Calculated properties

trigonal ordered In$_{0.5}$Ga$_{0.5}$N in P3m1, trigonal, -3% biaxial strain in the (11-20) plane by revPBE+D3(BJ) => directionally averaged hole effective mass (harmonic mean) 0.165 mₑ
TaIrO4 in P21/c, at 20 GPa by GGA-PBEsol (remark: doubtful: the gap is so narrow that the bands may be inverted) => directionally averaged hole effective mass (harmonic mean) 0.936 mₑ
orthorhombic Bi$_{2}$FeAlO$_{6}$ in Pmm2, orthorhombic, -1% biaxial strain in the (001) plane by rev-vdW-DF2 (remark: not the ground state; doubtful) => directionally averaged hole effective mass (harmonic mean) 7.241 mₑ
rhombohedral SrHfO$_{2}$ in R3m, rhombohedral by GGA-PBEsol (remark: doubtful) => directionally averaged hole effective mass (harmonic mean) 1.507 mₑ
tetragonal ordered GaP$_{0.75}$As$_{0.25}$ in I-42m, tetragonal by DFT-LDA => directionally averaged hole effective mass (harmonic mean) 0.171 mₑ, G$_{VRH}$ 53.73 GPa, VRH-averaged elastic modulus E 133.3 GPa, elastic constant C$_{11}$ 136.2 GPa, elastic constant C$_{12}$ 60.44 GPa
monoclinic YSc$_{2}$InN$_{4}$ in P2/m, monoclinic by GGA-PBEsol => directionally averaged hole effective mass (harmonic mean) 0.396 mₑ, G$_{VRH}$ 125.2 GPa, VRH-averaged elastic modulus E 308.0 GPa, isotropic Poisson ratio (VRH) 0.230, polycrystalline longitudinal elastic wave velocity v$_{l}$ 7.785 km s⁻¹
trigonal Al$_{6}$As$_{5}$Sb in P3m1, trigonal by GGA-PBE => directionally averaged hole effective mass (harmonic mean) 0.275 mₑ
orthorhombic KCu$_{2}$NbSe$_{4}$ in Ama2, orthorhombic, -1.6% biaxial strain in the (001) plane by GGA-PBE (remark: doubtful) => directionally averaged hole effective mass (harmonic mean) 1.032 mₑ
CdZnTe2 in P3m1, +1.6% uniaxial strain along [1-100], other dimensions held by GLLB-SC => directionally averaged hole effective mass (harmonic mean) 0.238 mₑ
monoclinic Sc$_{3}$InAl$_{2}$N$_{6}$ in C2, monoclinic by r²SCAN => directionally averaged hole effective mass (harmonic mean) 0.518 mₑ
tetragonal LaLuAl$_{2}$O$_{6}$ in P4/mmm, tetragonal, at 10 GPa by GGA-PBEsol (remark: doubtful) => directionally averaged hole effective mass (harmonic mean) 0.845 mₑ
tetragonal Pb$_{2}$SnTiO$_{6}$ in P4/mmm, tetragonal by r²SCAN+rVV10 (remark: doubtful: the differences between the cells may be largely numerical noise or rounding) => directionally averaged hole effective mass (harmonic mean) 0.526 mₑ
monoclinic In$_{3}$Al$_{2}$GaP$_{3}$As$_{3}$ in Cm, monoclinic, -1% uniaxial strain along [001] by GLLB-SC => directionally averaged hole effective mass (harmonic mean) 0.232 mₑ
NaI in Fm-3m by r²SCAN => directionally averaged hole effective mass (harmonic mean) 0.817 mₑ, melting temperature T$_{m}$ 825.9 K [expt.: melting point = 935 K]
HgMg3S3Se in P3m1 by WC => directionally averaged hole effective mass (harmonic mean) 0.412 mₑ
orthorhombic Cs$_{2}$S$_{3}$ in Cmc2$_{1}$, orthorhombic by DFT-LDA => directionally averaged hole effective mass (harmonic mean) 2.406 mₑ